First-principles data

PbSr2F6 in Immm by HSE06 hybrid DFT -> computed band gap 6.36 eV
TaW3Se5Te3 in P3m1, P substituting for Se (site 1 of 5), 1 in 15 by rVV10 -> substitution energy 0.89 eV
Fe3Ru6TiHf2C3 in C2/m by vdW-DF2 (remark: doubtful: it includes the strain energy of another functional's geometry) -> energy of mixing from HfRu2FeC and TiRu2FeC in the P4/mmm structure 2.942 meV/atom
Al2GaP3 in P63mc, neutral point defect v_{Ga}, 36-atom cell by HSE06 hybrid DFT (remark: doubtful: the moment doesn't fit the electron count, so bands are partly filled on this k-mesh) -> computed widest gap near the Fermi level 1.179 eV, computed gap between filled and empty levels 0.000 eV, net spin moment of the cell 2 μB, largest spin moment on one atom 0.319 μB
X1-lutetium oxyorthosilicate, point defect Li_{Si}, 1 in 4 by HSE06 hybrid DFT -> computed widest gap near the Fermi level 3.224 eV, computed gap between filled and empty levels 2.443 eV, net spin moment of the cell 3 μB, largest spin moment on one atom 0.756 μB; vs lab value: undoped Lu2SiO5 (C2/c): optical gap 6.6 eV (8 K)
Zn15Rh in P312, neutral point defect H_{i}, 48-atom cell by r2SCAN meta-GGA -> largest shift of a host atom 0.127 Å
ordered Cd0.8Hg0.2Se0.2Te0.8 in Imm2 by r2SCAN meta-GGA -> computed smallest direct gap 0.624 eV
GaCrV5Ta in Pmm2 by HSE06 hybrid DFT -> computed band gap 0.00 eV
Sn2MgNa6(001) in C2/m, 9.2 Å film by r2SCAN meta-GGA -> mean distance to the nearest neighbour 3.075 Å, distance between the film's outermost nuclei 6.626 Å, shortest distance between two atoms 2.781 Å
sulphur trioxide in P21/c, point defect Se_{O} (site 2 of 3), 1 in 24 by vdW-DF-cx (remark: doubtful: it includes the strain energy of another functional's geometry) -> substitution energy 3.08 eV
Ca3NTe in Pm-3m, neutral point defect v_{Te}, 40-atom cell, from the pure elements by MACE-MPA-0 (machine-learned potential) -> formation energy 3.59 eV
ordered W0.75Mo0.25Ge0.25Si1.75 in Imm2, neutral point defect Ge_{Si} (site 2 of 5), 36-atom cell, from the pure elements by HSE06 hybrid DFT (remark: doubtful: it includes the strain energy of another functional's geometry) -> formation energy 0.72 eV
ordered ZnSe0.75Te0.25 in Pmm2, neutral point defect v_{Se} (site 1 of 2), 32-atom cell by HSE06+D3(BJ) -> computed widest gap near the Fermi level 2.383 eV, computed gap between filled and empty levels 2.383 eV
Ir2TaTi5 in P-4m2 by r2SCAN meta-GGA -> lattice constant a 5.027 Å, lattice constant c 5.004 Å
ordered Sc0.2In0.6Ga0.2N(11-20) in R3m, 6.9 Å film by r2SCAN+rVV10 -> ionization energy 5.05 eV
SnCdK2 in Cmcm, neutral point defect Sn_{i}, 32-atom cell by HSE06 hybrid DFT (remark: doubtful) -> computed widest gap near the Fermi level 0.376 eV, computed gap between filled and empty levels 0.376 eV
ScInZnSe3 in P21/m, (010) surface, 5.8 Å film by r2SCAN meta-GGA -> mean distance to the nearest neighbour 2.520 Å, distance between the film's outermost nuclei 4.511 Å, shortest distance between two atoms 2.319 Å
PtNi2F8(001) in C2/m, 4.2 Å film by LDA+U (remark: not the ground state) -> largest spin moment on one atom 1.768 μB
Ga2SiSe in I-42d by GGA-PBEsol -> hole mass (harmonic mean over directions) 0.167 m_e, shear modulus (Hill average) 33.27 GPa, Young's modulus (Hill average) 84.94 GPa, elastic constant C11 92.40 GPa, elastic constant C12 50.46 GPa, elastic constant C13 46.92 GPa
TaMoS2Se2 in P3m1, neutral Mo interstitial, 36-atom cell, from the pure elements by rVV10 (remark: doubtful: the cells may differ in a second way, such as a distortion that only some of them made, so their differences needn't come from the stated change) -> formation energy 2.58 eV
Au14AgAl in P4/mmm, neutral Al-on-Au antisite (site 3 of 5), 32-atom cell, from the pure elements by vdW-DF2 (remark: doubtful: it includes the strain energy of another functional's geometry) -> formation energy -1.11 eV
Cu5Ni2Co in Pm by r2SCAN meta-GGA -> lattice constant a 4.341 Å, lattice constant b 2.487 Å, lattice constant c 8.362 Å
Sn6Fe4Y, (001)-cut slab, about 9 Å thick (on the ordered crystal's own axes), with Ge for the outermost Sn by PBEsol+DMFT -> computed band gap 0.00 eV
V2CaO5 in P21/m, point defect Hf_{Ca}, 1 in 4 by LC-ωPBE (remark: doubtful: the cell isn't fully relaxed) -> computed widest gap near the Fermi level 5.215 eV, computed gap between filled and empty levels 5.215 eV, net spin moment of the cell 0.000 μB, largest spin moment on one atom 1.184 μB